Simulation summary

Experiment gives CsNO3 (P31) a formation enthalpy of -506 kJ/mol (298 K). revPBE+D3 predicts that caesium nitrate-II has a formation energy per atom of -1.02 eV per atom.

Experimentally, GdPd3 (Pm-3m) has a formation enthalpy of -319 kJ/mol (powder, direct synthesis calorimetry). r2SCAN gives GdPd₃ [Pm-3m, #221] a formation energy per atom of -0.84 eV per atom.